Simulation summary

r2SCAN meta-GGA run on Cs2AuAs (cesium gold arsenide) (Cmcm), +1.5% (001) biaxial strain finished: atomic volume = 38 A^3/atom
MACE-MPA-0 (machine-learned potential) run on Re5Ga (Cmmm) finished: atomic volume = 15 A^3/atom
r2SCAN meta-GGA run on As4SiS8 (F-43m), under 0.5 GPa finished: atomic volume = 22 A^3/atom
r2SCAN meta-GGA run on Sr2PtH4 (strontium platinum hydride) (I4/mmm), -2% (001) biaxial strain finished: atomic volume = 14 A^3/atom
PET-OMat-S+D3(BJ) (machine-learned potential) run on Cu2SiS2Te (Imm2), under 12 GPa finished: atomic volume = 17 A^3/atom
DFT (PBEsol) run on intermetallic ReFe2Ni (P4/mmm), under 2.5 GPa (remark: doubtful: it relaxed to a cell whose proportions differ from the given one's by over 8%) finished: atomic volume = 11 A^3/atom
HSE06+D3 run on ZrS2 (zirconium sulfide) (P6_3mc), under uniaxial strain of +1.2% in the [0001] direction finished: atomic volume = 24 A^3/atom
DFT (PBEsol) run on MgCdSi2SbAs3 (P1) finished: atomic volume = 25 A^3/atom
DFT-LDA run on B2 CoGa (Pm-3m), under 3 GPa finished: atomic volume = 11 A^3/atom [experimental value: CoGa (Pm-3m) at ambient pressure: volume = 11.98 Å³/atom (diffraction)]
CHGNet 0.3.0+D3(BJ) (machine-learned potential) run on W3MoS5Se3 (P3m1), +0.8% uniaxial strain along [11-20] finished: atomic volume = 18 A^3/atom
DFT (PBEsol) run on intermetallic Au3Ag2 (C2/m), under 8 GPa finished: atomic volume = 16 A^3/atom
BEEF-vdW run on intermetallic BaMgHg2Al2 (P-3m1) finished: atomic volume = 26 A^3/atom
r2SCAN meta-GGA run on TiGeO4 (I-4m2), +2% (001) biaxial strain finished: atomic volume = 11 A^3/atom
PET-OMat-S (machine-learned potential) run on intermetallic Mn2CoZn (P4mm), +1.5% (100) biaxial strain finished: atomic volume = 12 A^3/atom
HSE06 hybrid DFT run on VPtGe (vanadium platinum germanide) (P2_1/m) finished: atomic volume = 14 A^3/atom
DFT (PBEsol) run on MnFe2CuN (manganese iron copper nitride) (P4/mmm) finished: atomic volume = 10 A^3/atom
AM05 run on Mg5ZnS2Te4 (P3m1), +1.2% (0001) biaxial strain finished: atomic volume = 30 A^3/atom
DFT-LDA run on wolframite-type ScNbO4 (P2/c) finished: atomic volume = 11 A^3/atom
DFT (PBEsol) run on B3As2Sb (I-4m2), +2% (001) biaxial strain finished: atomic volume = 15 A^3/atom
DFT-LDA run on Cu2GeS2Se (Imm2), -1% (001) biaxial strain finished: atomic volume = 19 A^3/atom
PET-MAD-S 1.6 (machine-learned potential) run on Li4PoTe (P4/mmm) finished: atomic volume = 24 A^3/atom
r2SCAN meta-GGA run on Cu2CdTiS2Se2 (C2) finished: atomic volume = 22 A^3/atom
DFT (PBEsol) run on CdCN2 (R-3m), -1% (0001) biaxial strain finished: atomic volume = 13 A^3/atom [experimental value: unstrained CdCN2 (R-3m): volume = 13.10 Å³/atom (diffraction)]
GAM run on ZrNb2CN2 (I4/mmm) finished: atomic volume = 12 A^3/atom
DFT (PBEsol) run on intermetallic Ca2AgGa (P4/mmm) finished: atomic volume = 24 A^3/atom
r2SCAN meta-GGA run on LaNiGe3 (lanthanum nickel germanide) (Fmm2) finished: atomic volume = 19 A^3/atom
SevenNet-l3i5 (machine-learned potential) run on Mg4ZnO5 (magnesium zinc oxide) (I4/m) finished: atomic volume = 10 A^3/atom
TM run on Si5C3 (Amm2), at 8 GPa finished: atomic volume = 11 A^3/atom
DFT (PBEsol) run on Mg2Cd2SeTe3 (Fmm2) finished: atomic volume = 32 A^3/atom
PET-OMAD-S (machine-learned potential) run on HfNbC (hafnium niobium carbide) (R3m) finished: atomic volume = 15 A^3/atom
HSE06 hybrid DFT run on Ga3AlNAs3 (P3m1) finished: atomic volume = 20 A^3/atom
DFT (PBEsol) run on ZnHfN2 (P3m1) finished: atomic volume = 12 A^3/atom